Calculated properties

* CdGa2O4 spinel, Vac_Ga (q = 0), 28-atom cell: r²SCAN+D3(BJ) theoretical width of the largest electronic gap close to EF 1.324 eV, theoretical gap between the highest occupied and lowest unoccupied levels 0.000 eV [lab value: undoped CdGa2O4 (Fd-3m): band gap 3.5 eV (powder, diffuse reflectance)]
* orthorhombic SnGeSi4 (No. 44): r²SCAN theoretical VBM–CBM gap 0.51 eV
* orthorhombic Rb2PdTe2 (100) (No. 71), 7.9 Å film: LDA WF 3.14 eV
* rhombohedral Bi (11-20) (No. 166), 9.2 Å film: r²SCAN+rVV10 (remark: doubtful: it includes the strain energy of another functional's geometry) γ_surf 0.48 J/m2 [lab value: Bi (phase not stated): mean surface energy 0.5 J/m² (513 K)]
* rhombohedral ZnSnN2 (No. 160), Sn_Zn (q = 0), 28-atom cell: GGA-PBEsol mean outward displacement of first-shell atoms from the defect site 0.038 Å, largest displacement of a host atom 0.083 Å
* hexagonal close-packed Lu (0001), 10.9 Å film: r²SCAN (remark: doubtful: it includes the strain energy of another functional's geometry) γ_surf 1.28 J/m2
* hexagonal TaMoS2Se2 (No. 187), In_Mo, 1 in 4: PBE+D3(BJ) density of states within about 0.4 eV of the Fermi energy 0.591 states/eV per atom
* monoclinic MgZnSiO4 (No. 12): MACE-MPA-0 (machine-learned potential) average volume per atom 11.0 A^3/atom
* trigonal WN (No. 164), Vac_N (q = 0), 36-atom cell: GGA-PBEsol mean outward displacement of first-shell atoms from the defect site -0.011 Å, largest displacement of a host atom 0.026 Å
* trigonal TiPtSe2Te2 (No. 164): GGA-PBEsol density of states within about 0.4 eV of the Fermi energy 0.599 states/eV per atom, maximum site-projected spin moment 0.000 Bohr magnetons
* monoclinic Cu3Al2 (001) (No. 12), 12.9 Å film: GGA-PBEsol (remark: doubtful: it includes the strain energy of another functional's geometry) γ_surf 1.92 J/m2
* monoclinic Bi2InSbTe6 (No. 6), atomically thin sheet, 1 layer: PBE+D3(BJ) electron effective mass m* 0.25 m0